{"formula": "Ca₂MgTaO₅F", "sg": "Pc", "xc": "r²SCAN", "mean atomic volume [Å^3/atom]": 12.0}
{"formula": "Tm₂Pt", "sg": "Pnma", "xc": "r²SCAN", "mean atomic volume [Å^3/atom]": 23.5}
{"formula": "ilmenite-type MgGeO₃(101̄7) surface", "xc": "r²SCAN", "E_surf [J/m²]": 1.31}
{"formula": "K₂HgCdF₆", "sg": "P2₁/c", "xc": "r2SCAN+rVV10", "density [g/cc]": 5.12, "ΔE vs. competing phases [meV per atom]": 8, "cohesive energy [eV per atom]": 3.39}
{"formula": "GdO", "sg": "P3m1", "xc": "r2SCAN+rVV10", "remark": "the magnetic order is undecided", "magnetization M [μB per atom]": 0.27}
{"formula": "CsCo6Ge8", "sg": "P6/mmm", "xc": "r2SCAN, for its lowest face", "surface formation energy per unit area [J/m²]": 0.30, "workfunction ϕ [eV]": 1.25}
{"formula": "BaSe₂(112̄0) surface", "sg": "P6₃/mmc", "case": "atoms: as cut", "xc": "r2SCAN+rVV10", "ionization potential (semilocal DFT) [eV]": 4.39, "semilocal EA [eV]": 2.62}
{"formula": "NaBiTi₂O₆", "sg": "Amm2", "xc": "r²SCAN", "mean atomic volume [Å^3/atom]": 11.9}
{"formula": "AlSi₂₉C₂₉N", "sg": "P31m", "xc": "HSE06", "calculated bandgap [eV]": 2.38}
{"formula": "NaNbO3", "sg": "Fd-3m", "xc": "r²SCAN", "magnetization M [μB per atom]": 0.00}
{"formula": "Hg₁₀Zn₆MoO₁₅(BO₃)", "sg": "P1", "xc": "HSE06", "calculated lowest direct bandgap [eV]": 1.56}
{"formula": "MgNi₂O₄", "sg": "Imma", "xc": "r2SCAN+U", "mean atomic volume [Å^3/atom]": 9.9}
{"formula": "In₂WO₄", "sg": "I4/mmm", "xc": "r²SCAN", "density [g/cc]": 6.76, "ΔE vs. competing phases [meV per atom]": 218, "cohesive energy [eV per atom]": 5.02, "electronic density of states at the Fermi level N(EF) [per eV per atom]": 0.10}
{"formula": "LaSb₃S₆", "sg": "Pc", "xc": "r2SCAN+D4", "density [g/cc]": 4.61, "ΔE vs. competing phases [meV per atom]": 39}
{"formula": "Y₃Bi₅O₈I₄Br₄", "sg": "Cmm2", "xc": "r2SCAN+rVV10", "mean atomic volume [Å^3/atom]": 22.4}
{"formula": "RhPt₂(013) surface", "sg": "Immm", "xc": "r2SCAN+rVV10", "E_surf [J/m²]": 2.22}
{"formula": "RHO-type zeolite SiO₂", "sg": "Im3̄m", "xc": "BEEF-vdW", "density [g/cc]": 1.42, "experiment": "SiO2 (α-tridymite): density = 2.27 g/cm³ (298 K)"}
{"formula": "Nb₂C", "sg": "R3̄m", "xc": "r²SCAN", "E_form [eV per atom]": -0.47, "experiment": "Nb2C (cph metal sublattice): formation enthalpy = -195 kJ/mol, or -0.673 eV/atom (298 K)"}
{"formula": "V₆Mo₅Ru", "sg": "Immm", "xc": "r²SCAN", "modulus of rigidity [GPa]": 94, "Young modulus [GPa]": 251}
{"formula": "RbScCr₂O₈", "sg": "Pnma", "xc": "r²SCAN", "E_form [eV per atom]": -2.37}
{"formula": "PbSc₇In₇SnF₄₈", "sg": "P1", "xc": "r2SCAN0", "density [g/cc]": 3.87}
{"formula": "ZrIrPt₂", "sg": "P4/mmm", "xc": "r²SCAN", "magnetization M [μB per atom]": 0.00}
{"formula": "NaFePt₂(101) surface", "sg": "Pnma", "xc": "r²SCAN", "WF [eV]": 3.25}
{"formula": "AgCu2VO4", "sg": "C2/c", "xc": "r²SCAN", "remark": "no self-trapped carrier was found", "self-trapping energy EST for electrons [eV]": 0.00}
{"formula": "Mn₄Nb₂O₉", "sg": "P3̄c1", "xc": "r2SCAN+U", "bulk modulus B0 [GPa]": 155, "experiment": "bulk modulus = 145.9 GPa (powder, high-pressure synchrotron XRD)"}
{"formula": "Mn₆Ge", "sg": "P2₁/m", "xc": "r²SCAN", "magnetization M [μB per atom]": 0.00}
{"formula": "Ca₇Mg₂Te₄Se₅", "sg": "P3̄m1", "xc": "r²SCAN", "magnetization M [μB per atom]": 0.00}
{"formula": "LaZr₄(CN₂)₂N₅", "sg": "R3m", "xc": "r²SCAN", "modulus of rigidity [GPa]": 27, "Young modulus [GPa]": 78}
{"formula": "SnGe₂", "sg": "Imm2", "case": "isolated Si solute atom", "xc": "r²SCAN", "E_sol(Si_Ge) [eV]": 0.08, "Ge-site substitutional solution enthalpy of Si at solute saturation [eV]": 0.08, "misfit volume of substitutional silicon on the germanium sublattice [Å^3]": -4.3}
{"formula": "MgHg₂Cd₈RuS₁₂", "sg": "P1", "xc": "r2SCAN+rVV10", "magnetization M [μB per atom]": 0.00}
{"formula": "TlMgB₅O₁₀(101̄) surface", "sg": "P2₁/c", "xc": "r²SCAN", "E_surf [J/m²]": 0.93}
{"formula": "HgSiTe₂", "sg": "I4/mcm", "xc": "r2SCAN+rVV10", "magnetization M [μB per atom]": 0.00}